First-principles data

[r²SCAN] Hf₂SnSiO₈ in Pmmm, orthorhombic: calculated E_g = 2.65 eV
[LDA] Fe in Im3̄m, cubic, started as bcc: atomic volume = 10.4 Å³ per atom [experimental value: volume 11.64 Å³/atom (10 K, diffraction)]